Formula	Symmetry	System	Functional	Result	lab value
GeO₈Si₂Ti	Immm, No. 71	-	DFT-r2SCAN	cell parameter a 5.593 Å; b lattice parameter 6.121 Å; lattice constant c 6.198 Å	-
SeTeZr	P3m1, No. 156	-	PBE+D3(BJ)	cell parameter a 3.801 Å; lattice constant c 6.346 Å; theoretical density 6.230 g/cm3; average distance from each atom to its closest neighbor 2.750 Å; mean layer spacing 6.346 Å	-
Bi₂LaLi₃	P3̄m1, No. 164	-	DFT-PBEsol	cell parameter a 4.698 Å; lattice constant c 7.469 Å; theoretical density 6.718 g/cm3; average distance from each atom to its closest neighbor 2.915 Å; shortest interatomic distance 2.815 Å	a = 4.701, c = 7.543 Å (200 K, diffraction)
HfZrSe4	P-3m1	Br substituting for Se (site 1 of 4), 1 in 24	rev-vdW-DF2	cell parameter a 3.744 Å; lattice constant c 24.70 Å; mean dopant-site bond length (CN = 3) 2.841 Å; relative change in volume per atom 0.003 %	-